DFT results

| formula | space group | system | experiment | theory | remark | result |
|---|---|---|---|---|---|---|
| EuSnN2 | P3m1 | - | - | GGA-PBE | doubtful: the average over energy may be far from the value at the Fermi level itself, and can even change the other way | DOS near E_F (about ±0.2 eV) 1.084 states/eV per atom |
| Ba2CoMoO6 | Fm-3m | at 4.5 GPa | Ba2CoMoO6 (Fm-3m) at ambient pressure: ordered moment 2 μB (for Co, 4 K, neutron diffraction) | GGA-PBE | - | DOS near E_F (about ±0.2 eV) 0.450 states/eV per atom; spin polarization near E_F -99.42 %; largest local magnetic moment (spin contribution) 2.603 Bohr magnetons |
| iron monoaluminide (FeAl) | Pm-3m | - | ordered moment 0 μB (for Fe) | revPBE | - | DOS near E_F (about ±0.2 eV) 1.143 states/eV per atom; mean magnitude of the group velocity on the Fermi surface 2.974 10⁵ m/s; spin polarization near E_F -77.56 %; largest local magnetic moment (spin contribution) 0.758 Bohr magnetons |
| Ti4MoCN4 | Imm2 | +1.5% [010] uniaxial strain | - | GGA-PBE | - | DOS near E_F (about ±0.2 eV) 0.479 states/eV per atom; energy relative to the unstrained structure 3.829 meV per atom; σ (uniaxial, tension positive) 7.668 GPa |
| In2AlNSb2 | I-4m2 | - | - | r²SCAN | - | DOS near E_F (about ±0.2 eV) 0.267 states/eV per atom |
| Ni3Sn2Bi2 | C2/m | +4.5% biaxial strain parallel to (001) | - | r²SCAN | doubtful: the cell's symmetry or starting geometry may have kept it from a lower structure | DOS near E_F (about ±0.2 eV) 0.491 states/eV per atom; energy relative to the unstrained structure 29.78 meV per atom; average of the two in-plane principal stresses (tension taken as positive) 5.226 GPa |
| ordered W0.5Mo0.5Ge0.5Si1.5 | Amm2 | -2.25% [010] uniaxial strain | - | optB88-vdW | doubtful | DOS near E_F (about ±0.2 eV) 0.126 states/eV per atom |
| beta-LiAl | Fd-3m | -0.75% biaxial strain in the (001) plane | - | GGA-PBEsol | - | DOS near E_F (about ±0.2 eV) 0.181 states/eV per atom; mean magnitude of the group velocity on the Fermi surface 5.416 10⁵ m/s; energy relative to the unstrained structure 0.397 meV per atom; average of the two in-plane principal stresses (tension taken as positive) -0.520 GPa |
| CaTiCd4Sb4 | P2/m | +1.2% [010] uniaxial strain | - | GGA-PBEsol | - | DOS near E_F (about ±0.2 eV) 0.443 states/eV per atom; spin polarization near E_F 70.41 %; largest local magnetic moment (spin contribution) 1.249 Bohr magnetons; energy relative to the unstrained structure 0.446 meV per atom; σ (uniaxial, tension positive) 0.538 GPa |
| Ni3Cd3Te4 | Pm | (010) plane strained biaxially by -2.4%, remaining dimensions unchanged | - | GGA-PBEsol | - | DOS near E_F (about ±0.2 eV) 0.460 states/eV per atom; energy relative to the unstrained structure 8.848 meV per atom; average of the two in-plane principal stresses (tension taken as positive) -2.906 GPa |
| CoAgCu | Imm2 | at 3 GPa | - | LDA | - | DOS near E_F (about ±0.2 eV) 1.419 states/eV per atom; mean magnitude of the group velocity on the Fermi surface 2.183 10⁵ m/s; spin polarization near E_F -75.98 %; largest local magnetic moment (spin contribution) 1.457 Bohr magnetons |
| HfTiVN3 | I4mm | +1.2% biaxial strain in the (001) plane | - | rev-vdW-DF2 | - | DOS near E_F (about ±0.2 eV) 0.548 states/eV per atom |
| Co2NiSi6 | P-3m1 | -1.5% biaxial strain in the (0001) plane | - | GGA-PBE | - | DOS near E_F (about ±0.2 eV) 0.214 states/eV per atom |
| niobium dioxide (NbO2) | - | two-dimensional crystal, ε_xx = +1.6%, other strain components zero, x ∥ shortest lattice vector | - | GGA-PBEsol | doubtful: the cells may differ in a second way, such as a distortion that only some of them made, so their differences needn't come from the stated change | DOS near E_F (about ±0.2 eV) 0.667 states/eV per atom; energy relative to the unstrained structure 2.327 meV per atom; uniaxial membrane stress (negative in compression) 2.840 N/m |
| TaRuRhCo | Pmmm | +1.5% uniaxial strain along [010] | - | r²SCAN | - | DOS near E_F (about ±0.2 eV) 0.814 states/eV per atom; mean magnitude of the group velocity on the Fermi surface 4.026 10⁵ m/s |
| palladium monogermanide (PdGe) | P6_3/mmc | - | - | r²SCAN | - | DOS near E_F (about ±0.2 eV) 0.392 states/eV per atom; mean magnitude of the group velocity on the Fermi surface 8.838 10⁵ m/s |